First-principles data

- LaCCl (space group C2/m): r2SCAN+rVV10 net moment 0.00 μB per atom
- NaNbS₂ (space group #194): r2SCAN volume 17.9 Å³ per atom [expt.: volume = 17.81 Å³/atom (diffraction)]
- Gd2Mo2O7 (space group Fd-3m): r2SCAN density 7.41 g/cm³, energy above competing phases 44 meV/atom, cohesive energy 6.41 eV/atom, states at Fermi level 0.22 per eV per atom
- CoMn₃ (space group #63): r2SCAN net moment 1.12 μB per atom
- Sc3CuGa2 (space group P-3m1), (01-14) surface: r2SCAN surface energy 1.35 J/m²
- BaLa₂Se₄ (space group #122), (100) surface: r2SCAN surface energy 0.60 J/m²
- Na₂PRb (space group #225), (111) surface: r2SCAN+rVV10 surface energy 0.35 J/m²
- cubic Laves phase HfMo₂: the RPA on a reaction (on r2SCAN's orbitals) energy given off on taking up solid S by the RPA 2.88 eV per S atom
- GaOTi₃ (space group #63), (131) surface: r2SCAN surface energy 1.94 J/m²
- Cd₇Zr (space group #225), (100) surface: r2SCAN surface energy 0.84 J/m²
- L21 Co₂GeMn: r2SCAN+DMFT at 600 K with a fixed double counting, paramagnetic paramagnet's gap by DMFT 0.0 eV, largest instantaneous local moment along one axis by DMFT 3.55 μB, paramagnet's largest lasting local moment along one axis by DMFT 3.35 μB [expt.: band gap = 0 eV (L21 Heusler, metallic, no gap)]
- chalcopyrite CdSiAs2 (space group I-42d): r2SCAN energy to give off solid As 0.38 eV per As atom, mass that the first step gives off as As 34.4 %
- Zn3Al2Te6 (space group C2): G0W0 with spin-orbit coupling calculated band gap 2.48 eV
- SrNiH6 (space group R-3m): the RPA on a reaction (on r2SCAN's orbitals) energy to give off H2 by the RPA -0.29 eV per molecule
- Al₂Se₂Te (space group #109): HSE06 calculated band gap 3.31 eV
- Al₂MgS₂Se₂ (space group #166): r2SCAN calculated band gap 2.86 eV